First-principles data

Crystal	Space group	Theory	Volume per atom [Å³ per atom]	experimental value
rubidium silver cerium chloride Rb$_2$AgCeCl$_6$	Fm-3m, no. 225	r²SCAN+rVV10	31.2	-
Cs2AgGaF6	R-3m	r²SCAN+rVV10	17.5	-
K2CuVS4	Fddd	DFT (r2SCAN)	24.9	-
Li2Pd2Sn	R3m	DFT (r2SCAN)	15.1	-
K$_2$CdSiTe$_4$	C2, no. 5	r²SCAN+rVV10	35.9	-
LiGdCl4	I41/a	r²SCAN+rVV10	22.6	volume 22.91 Å³/atom (diffraction)
LuWSe$_2$Br$_3$	P3, no. 143	r²SCAN+rVV10	27.6	-
potassium sodium calcium oxide K$_2$Na$_7$Ca$_3$O$_4$	R-3m, no. 166	DFT (r2SCAN)	25.8	-
Cs2PdP2	Cmcm	r²SCAN+rVV10	29.8	-
Sc3AlO	Pm-3m	r²SCAN+rVV10	16.6	-
Y$_2$TiAl$_3$ intermetallic	R-3m, no. 166	DFT (r2SCAN)	21.0	-
Cs2Ge2Br3Cl3	P3m1	r²SCAN+rVV10	34.2	-